{"formula": "TiHfPb2O6", "sg": "Fm-3m", "xc": "DFT-LDA", "calculated band gap [eV]": 2.39}
{"formula": "TiHf2S3Se3", "case": "two-dimensional (2D) nanosheet", "xc": "SCAN", "calculated band gap [eV]": 0.53}
{"formula": "antifluorite lithium telluride", "case": "at p = 0.5 GPa", "xc": "GGA-PBE", "calculated band gap [eV]": 2.48}
{"formula": "demicheleite-(Cl) (bismuth sulfochloride)", "case": "under uniaxial strain of -3% in the [010] direction", "xc": "PBEsol+D3(BJ)", "calculated band gap [eV]": 1.81, "experiment": "unstrained BiSCl (Pnma): band gap = 1.89 eV (experimental value quoted from Springer Materials)"}
{"formula": "Si4GeCSn2", "sg": "Cm", "case": "+0.75% (001) biaxial strain", "xc": "TPSS", "calculated band gap [eV]": 0.00}
{"formula": "trigonal tellurium", "sg": "P3121", "case": "-2% (0001) biaxial strain", "xc": "WC", "calculated band gap [eV]": 0.00, "experiment": "unstrained Te (P3121): band gap = 0.34 eV (300 K)"}
{"formula": "germanium nitride", "sg": "I-43d", "xc": "PBE0@PBE", "calculated band gap [eV]": 4.07}
{"formula": "zincblende gallium nitride", "xc": "PBE+D2", "calculated band gap [eV]": 1.58, "experiment": "band gap = 3.27 eV (sphalerite)"}